Compound & Symmetry & Case & Functional & Remark & V/N [A^3/atom] & measured \\
\hline
cubic PbHfO3 & - & - & DFT (PBE) & - & 14.4 & PbHfO3 (Pbam): volume = 14.10 Å³/atom (100 K, diffraction) \\
Li2SiO3 & Cmc21 & - & MACE-MPA-0 (machine-learned potential) & - & 10.2 & volume = 9.84 Å³/atom (diffraction) \\
MnP-type PtGe & Pnma & biaxial ε∥ = -0.8%, (001) plane & MACE-MPA-0 (machine-learned potential) & - & 16.7 & unstrained PtGe (Pnma): volume = 16.14 Å³/atom (diffraction) \\
Ni3In2Sb2 & C2/m & -1.5% biaxial strain in the (001) plane & DFT (r2SCAN) & - & 17.7 & - \\
3C-SiC & F-43m & at 12 GPa & Vashishta (force field) & - & 9.9 & SiC (F-43m) at ambient pressure: volume = 10.35 Å³/atom (diffraction) \\
HgZnTe2 & R3m & - & PET-OMAD-S (machine-learned potential) & - & 31.2 & - \\
Pd3Fe & Pmmn & - & DFT (PBE) & - & 14.7 & - \\
AsTe & Fm-3m & - & r2SCAN+D3(BJ) & - & 25.1 & - \\
BaSrHf2O6 & Amm2 & - & RPBE & doubtful & 14.9 & - \\
rock-salt NaBr & Fm-3m & -2.4% biaxial strain in the (001) plane & PBE+D3(BJ) & - & 24.6 & unstrained NaBr (Fm-3m): volume = 26.65 Å³/atom (305 K, diffraction) \\
Pt2CuAl6 & P-3m1 & at a pressure of 4 GPa & MACE-MPA-0 (machine-learned potential) & - & 16.4 & - \\
TiWRu2N2 & P4mm & - & PET-OMat-S (machine-learned potential) & - & 12.1 & - \\